{"formula": "monoclinic Cu5FeS4", "sg": "Pm", "xc": "DFT-HSE06", "calculated band gap [eV]": 0.66, "lab value": "Cu5FeS4 (Pbca): band gap 1.0 eV"}
{"formula": "RbKAgCl3", "sg": "P21/m", "xc": "r2SCAN+rVV10", "calculated band gap [eV]": 3.07}
{"formula": "monoclinic SrGeO3 (strontium metagermanate)", "sg": "P21/c", "xc": "DFT-HSE06", "calculated band gap [eV]": 5.19, "lab value": "SrGeO3 (cubic perovskite, Pm-3m): band gap 2.8 eV"}
{"formula": "orthorhombic Y12Ni5In", "sg": "Immm", "xc": "DFT-r2SCAN", "calculated band gap [eV]": 0.00}
{"formula": "tetragonal Ca4MgF10", "sg": "I4/m", "xc": "DFT-HSE06", "calculated band gap [eV]": 9.14}
{"formula": "hexagonal La3FeAl3Si2", "sg": "P-62m", "xc": "DFT-r2SCAN", "calculated band gap [eV]": 0.00}
{"formula": "monoclinic SnNbF7", "sg": "P21/m", "xc": "DFT-HSE06", "calculated band gap [eV]": 4.42}
{"formula": "rhombohedral Na3Sc3TeS8", "sg": "R-3m", "xc": "DFT-HSE06", "calculated band gap [eV]": 2.28}